CdSe [P63/mmc]
functional: revPBE+D3(BJ)
remark: doubtful: it includes the strain energy of another functional's geometry
energy relative to the wurtzite structure: 4.55 meV/atom

AlInSc2N4 [Cmmm, no. 65]
functional: DFT (PBEsol)
remark: without LO-TO splitting
top optical phonon: 656 cm-1

CuScS2 [P3m1, no. 156]
functional: B3LYP
theoretical smallest direct gap: 2.834 eV
expt.: smallest direct gap = 2.3 eV (optical absorption)

perovskite SnBaO3, at 20 GPa
functional: DFT (PBEsol)
shear modulus (Hill average): 128.8 GPa
Young's modulus (Hill average): 328.5 GPa
elastic constant C11: 446.7 GPa
elastic constant C12: 142.2 GPa
elastic constant C44: 115.1 GPa
expt.: SnBaO3 (cubic, Pm-3m) at ambient pressure: shear modulus = 99.9 GPa (ceramic, 298 K, about 95% dense), Young's modulus = 244 GPa (ceramic)

AuGa2 [Fm-3m], +1.2% uniaxial strain along [001]
functional: WC
theoretical band gap: 0.0 eV
expt.: unstrained AuGa2 (CaF2 type, Fm-3m): band gap = 0 eV (a metal, no gap)

NiRh3 [P-6m2, no. 187]
functional: r2SCAN meta-GGA
theoretical band gap: 0.0 eV

PdK2Br4 [P4/mmm, no. 123], +3% uniaxial strain along [001]
functional: SCAN
mean electron mass: 0.77 m_e

rock-salt BaSe [Fm-3m], at 3 GPa
functional: DFT (PBEsol)
volume: 33 Å³/atom
expt.: BaSe (Fm-3m) at ambient pressure: volume = 35.94 Å³/atom (diffraction)

Mo2WNb [Fm-3m, no. 225]
functional: DFT (PBEsol)
lowest optical phonon at the zone centre (negative if imaginary): 187.8 cm⁻¹
electron-phonon coupling constant λ: 0.290
electrons' mean free path at 300 K: 16.13 nm

cubic ZrN
functional: rev-vdW-DF2
volume: 12 Å³/atom
expt.: volume = 11.99 Å³/atom (diffraction)

zinc-blende CdS [F-43m], +1.5% biaxial strain in the (001) plane
functional: DFT (PBEsol)
energy relative to the unstrained cell: 1.466 meV/atom
mean in-plane stress, positive in tension: 0.686 GPa

rock-salt LiBr
functional: DFT (PBEsol)
volume: 20 Å³/atom
expt.: volume = 20.81 Å³/atom (diffraction)